First-principles data

1. Pb₄SnSe₂Te₃ (space group Imm2, #44): HSE06 calculated minimum direct energy gap 0.707 eV
2. orthorhombic KCNS, (010) surface, 6.6 Å thick layer: HSE06@PBE calculated minimum direct energy gap 5.470 eV
3. Pb₃S₂Se (space group C2/c, #15), (010) surface, 19.0 Å thick layer: sX-LDA calculated minimum direct energy gap 0.344 eV
4. NaAlP2Se6 (space group C2), sheet, 3 layers: HSE06+D3 calculated minimum direct energy gap 3.102 eV
5. Fr4RbBr5 (space group Immm), (001) surface, 12.8 Å film: HSE06 calculated minimum direct energy gap 4.454 eV
6. AgBS₂, (100)-oriented slab, around 13 Å in thickness, indices relative to the ordered structure's axes: PBEsol+D3(BJ) calculated minimum direct energy gap 1.494 eV
7. MgPb₃S₂Se₂ (space group R3̄m, #166), (101̄0) surface, 5.9 Å thick layer: AM05 calculated minimum direct energy gap 0.876 eV
8. hexagonal YH₃O₃: HSE06 calculated minimum direct energy gap 5.580 eV
9. WMoS₃Te (space group Pm, #6), nanosheet, 2-layer stack: r2SCAN+D3(BJ) calculated minimum direct energy gap 1.478 eV
10. ScInAlN₃ (space group C2/c, #15), (010) surface, 9.3 Å thick layer: HISS calculated minimum direct energy gap 1.189 eV
11. BaMg₂S₃ (space group Immm, #71): WC calculated minimum direct energy gap 2.230 eV
12. RbLiWO₄ (space group I4̄, #82), (100) surface, 5.8 Å thick layer: HSE06 calculated minimum direct energy gap 6.189 eV
13. Cs₂PtF₆ (cesium hexafluoroplatinate(IV)) (space group P3̄m1, #164): HSE06 calculated minimum direct energy gap 4.995 eV
14. SrLaCuSe₃ (space group P2₁/m, #11), (010) surface, 6.2 Å thick layer: HSE06 calculated minimum direct energy gap 2.028 eV
15. BaNb₂O₆ (barium metaniobate) (space group Pbam, #55), (100) surface, 6.1 Å thick layer: HSEsol calculated minimum direct energy gap 4.521 eV; vs experiment: bulk BaNb2O6 (C2221): band gap = 3.84 eV (powder, diffuse reflectance)
16. Cd4ZnS5 (space group R3m), (11-20) surface, 4.0 Å film: HSE06 calculated minimum direct energy gap 3.185 eV
17. GaTaO4 (space group Pbcn), (010) surface, 11.6 Å film: PBEsol calculated minimum direct energy gap 3.221 eV
18. MgCuP (space group F4̄3m, #216): N12-SX calculated minimum direct energy gap 1.824 eV, mh* (harmonic average over directions) 0.277 m0
19. IrSiTe (space group P2₁/c, #14): HSE06 calculated minimum direct energy gap 1.897 eV
20. Li₅CuO₄ (space group P1̄, #2), (100) surface, 6.6 Å thick layer: HSE06 calculated minimum direct energy gap 3.017 eV
21. ordered In₀.₅Ga₀.₅As, (110)-oriented slab, approximately 8 Å thick, with P on the outermost As sites: LDA calculated minimum direct energy gap 1.032 eV
22. Sr₄PbS₅ (space group I4/mmm, #139): HISS calculated minimum direct energy gap 2.170 eV
23. ordered In₀.₅Al₀.₅Se (space group P1̄, #2), (110) surface, 14.1 Å thick layer: HISS calculated minimum direct energy gap 1.828 eV
24. RbLiSnF₆ (space group P312, #149), (112̄0) surface, 8.1 Å thick layer: HSE12 calculated minimum direct energy gap 5.079 eV
25. TiAuAl (space group F4̄3m, #216), (110) surface, 12.8 Å thick layer: HSE06 calculated minimum direct energy gap 0.358 eV
26. InAl₄As₃Sb₂ (space group Imm2, #44), (100) surface, 8.4 Å thick layer: mTASK calculated minimum direct energy gap 2.185 eV
27. Rb₂LiRhBr₆ (space group P3̄m1, #164), (112̄0) surface, 7.3 Å thick layer: HSE06 calculated minimum direct energy gap 3.208 eV
28. GeO₂ (germania) (space group Pna2₁, #33), (010) surface, 7.2 Å thick layer: r²SCAN calculated minimum direct energy gap 2.921 eV; vs experiment: bulk GeO2 (rutile, P42/mnm): band gap = 4.68 eV
29. MgPb₂SnSe₄ (space group C2/m, #12): HSE12 calculated minimum direct energy gap 1.119 eV
30. ordered SnS₀.₅Te₀.₅ (space group Pmc2₁, #26), (010) surface, 13.8 Å thick layer: PBEsol (remark: doubtful: the cells may differ in a second way, such as a distortion that only some of them made, so their differences needn't come from the stated change) calculated minimum direct energy gap 0.376 eV
31. HfO₂ (hafnia) (space group C2/m, #12), (100) surface, 10.3 Å thick layer: OFR2 calculated minimum direct energy gap 4.282 eV; vs experiment: bulk HfO2 (monoclinic, P21/c): smallest direct gap = 5.61 eV (powder, 300 K, diffuse reflectance)
32. AuAsTe (space group Pca2₁, #29), nanosheet, 2-layer stack: HSE06+D3 calculated minimum direct energy gap 0.990 eV